{"formula": "YPdAs", "sg": "Pnma", "xc": "PET-OMAD-S (machine-learned potential)", "remark": "without LO-TO splitting", "highest phonon wavenumber at q = 0 (without LO–TO splitting) [cm⁻¹]": 219}
{"formula": "Y₄Rh₃Au", "sg": "P4/mmm, no. 123", "case": "La(Y) (13-fold site), substituted fraction x = 1/16", "xc": "DFT-PBEsol", "ΔE_sub [eV]": 0.52}
{"formula": "Ti₂Ni", "case": "(101) slab, ≈14-Å-thick layer, film plane {310} in the underlying cubic frame", "xc": "DFT-PBEsol", "electron work function [eV]": 3.21}
{"formula": "Sr₂Pd₂CuGe₃", "sg": "Pm, no. 6", "xc": "vdW-DF2", "near-Fermi-level density of states (DOS, window half-width ≈ 0.4 eV) [states/eV per atom]": 0.538}
{"formula": "Pd10SeS", "sg": "P-1", "xc": "PET-OMat-S (machine-learned potential)", "average volume per atom [Å³/atom]": 15.4}
{"formula": "CaLa2Pt2PdSn3", "sg": "Amm2", "case": "(110) surface, 7.9 Å film", "xc": "DFT-HSE06", "remark": "doubtful", "near-Fermi-level density of states (DOS, window half-width ≈ 0.2 eV) [states/eV per atom]": 0.435}
{"formula": "Ba₂CuGa₇", "sg": "P4mm, no. 99", "case": "neutral Baᵢ, 30-atom supercell", "xc": "DFT-r2SCAN", "maximum host-atom displacement Δr_max [Å]": 1.743}
{"formula": "Cu₂Al₄AsPSe₄", "sg": "C222, no. 21", "xc": "rSCAN", "calculated VBM–CBM gap [eV]": 1.21}
{"formula": "BaLaNO", "sg": "R3m, no. 160", "case": "(112̄0) surface, film thickness 11.3 Å", "xc": "HISS", "EA [eV]": 0.93}
{"formula": "PtPdAg₁₄", "sg": "Amm2, no. 38", "case": "neutral V(Ag) (site 5 of 7), relative to the pure elements, supercell of 32 atoms", "xc": "DFT-r2SCAN", "formation energy E_f [eV]": 1.12}
{"formula": "CaFe2Al3", "sg": "Cmcm", "xc": "SOGGA", "near-Fermi-level density of states (DOS, window half-width ≈ 0.4 eV) [states/eV per atom]": 0.706, "spin polarisation of the electronic states near the Fermi level [%]": -24.66, "highest spin moment of any atom [μB]": 1.553}
{"formula": "A15 Mo3Pt", "sg": "Pm-3n", "xc": "MACE-MPA-0 (machine-learned potential)", "average volume per atom [Å³/atom]": 15.7, "observed": "volume = 15.50 Å³/atom (diffraction)"}
{"formula": "Ba₃Sn₂O₇", "sg": "Cmmm, no. 65", "case": "Cl(O) (site 4 of 4), substituted fraction x = 1/14", "xc": "SevenNet-0+D3(BJ) (machine-learned potential)", "ΔE_sub [eV]": 0.18}
{"formula": "Zn₄SeS₂Te", "sg": "I4̄, no. 82", "xc": "DFT-PBEsol", "density ρ [g/cm³]": 5.046, "average nearest-neighbor distance [Å]": 2.378, "a-axis lattice constant [Å]": 5.602, "lattice parameter c [Å]": 11.16, "mean bond length at the Se site for 4-fold coordination [Å]": 2.456, "mean bond length at the S site for 4-fold coordination [Å]": 2.336}
{"formula": "skutterudite IrAs₃", "case": "Co(Ir), substituted fraction x = 1/8", "xc": "r²SCAN+rVV10", "ΔE_sub [eV]": 0.88}
{"formula": "MgPd₇As₂Te₂", "sg": "I4/mmm, no. 139", "case": "Se(Te), substituted fraction x = 1/4", "xc": "PET-MAD-S 1.6 (machine-learned potential)", "ΔE_sub [eV]": 0.19}
{"formula": "Na₅HCl₄", "sg": "I4/mmm, no. 139", "xc": "DFT-PBEsol", "remark": "without LO-TO splitting", "highest phonon wavenumber at q = 0 (without LO–TO splitting) [cm⁻¹]": 714}
{"formula": "Ti₄CuGa₅", "sg": "P4/m, no. 83", "case": "(110) surface, film thickness 17.5 Å", "xc": "DFT-HSE06", "remark": "doubtful: it includes the strain energy of another functional's geometry", "surface energy σ [J m⁻²]": 2.20}
{"formula": "Ti2RuB2", "sg": "P4/mbm", "case": "neutral Ru-on-Ti antisite, 30-atom cell, from the pure elements", "xc": "DFT (LDA)", "remark": "doubtful: it includes the strain energy of another functional's geometry", "formation energy E_f [eV]": 2.40}
{"formula": "HfZr7N8", "sg": "C2/m", "case": "C substituting for N (site 4 of 4), 1 in 24", "xc": "optB88-vdW", "remark": "doubtful: it includes the strain energy of another functional's geometry", "ΔE_sub [eV]": 1.56}
{"formula": "Nb₄AlC₃", "sg": "P6₃/mmc, no. 194", "case": "Co(Al), x_Co = 25%", "xc": "r²SCAN+rVV10", "near-Fermi-level density of states (DOS, window half-width ≈ 0.4 eV) [states/eV per atom]": 0.370, "spin polarisation of the electronic states near the Fermi level [%]": -5.13, "net spin magnetic moment per cell [μB]": 1.29, "highest spin moment of any atom [μB]": 1.556}
{"formula": "NbWGe₂Si₂", "sg": "P4mm, no. 99", "case": "neutral V(Ge) (next to 4 Ge, 1 Nb, 1 Si and 4 W), 24-atom supercell", "xc": "DFT-HSE06", "near-Fermi-level density of states (DOS, window half-width ≈ 0.4 eV) [states/eV per atom]": 0.313}
{"formula": "BaPd₂Sn₂", "sg": "P4/nmm, no. 129", "case": "(100) surface, film thickness 7.1 Å", "xc": "DFT-HSE06", "remark": "doubtful: it includes the strain energy of another functional's geometry", "surface energy σ [J m⁻²]": 0.78}
{"formula": "Ca₂IrSi", "sg": "R3m, no. 160", "case": "neutral V(Ca) (site 2 of 2), 28-atom supercell", "xc": "DFT-HSE06", "near-Fermi-level density of states (DOS, window half-width ≈ 0.4 eV) [states/eV per atom]": 0.594}